Computed values

SevenNet-0 (machine-learned potential) gives InTaS₂Se₂ in P2₁/c a V/N of 22 Å³/atom.

DFT-PBE gives BiRuO3 in R3c a V/N of 12 Å³/atom.

DFT-r2SCAN predicts that Ba in Im-3m has a V/N of 65 Å³/atom. When Ba (Im-3m) is measured, the volume is 62.50 Å³/atom (5 K, diffraction).

EAM (force field) gives Ti in P6/mmm a V/N of 17 Å³/atom. In the lab, Ti (P63/mmc) shows a volume of 17.64 Å³/atom (diffraction).

DFT-PBEsol gives NbHf₂VO₈ in C222 a V/N of 13 Å³/atom.

DFT-PBEsol gives InGa₂Sb₂As in P3m1 a V/N of 29 Å³/atom.

DFT-PBE gives Al₅InP₃As₃ in Cm a V/N of 23 Å³/atom.

PET-OMat-S+D3(BJ) (machine-learned potential) predicts that TaNbP₂ in Imm2 has a V/N of 16 Å³/atom.

AM05 predicts that LiTi2S4 in Fd-3m has a V/N of 18 Å³/atom.

PET-MAD-S 1.6 (machine-learned potential) predicts that ThCr2Si2-type BaRu₂As₂ has a V/N of 21 Å³/atom.

PET-MAD-S 1.6 (machine-learned potential) predicts that Hg₂SeS in P4̄m2 has a V/N of 28 Å³/atom.

DFT (LDA) predicts that InGa₂PSbAs in P1 has a V/N of 25 Å³/atom.

DFT-PBEsol gives rock-salt LiCl a V/N of 16 Å³/atom. As measured, it has a volume of 17.00 Å³/atom (diffraction).

DFT-PBEsol gives Ti₂NbC₃ in Immm a V/N of 10 Å³/atom.

PET-OMat-S+D3(BJ) (machine-learned potential) predicts that Sb₂SeTe₂ in R3m has a V/N of 30 Å³/atom. When Sb2SeTe2 (R-3m) is measured, the volume is 30.32 Å³/atom (302 K, diffraction).

DFT-PBE gives hexagonal diamond Si in P63/mmc a V/N of 21 Å³/atom. Experiment gives Si (Fd-3m) a volume of 20.02 Å³/atom (diffraction).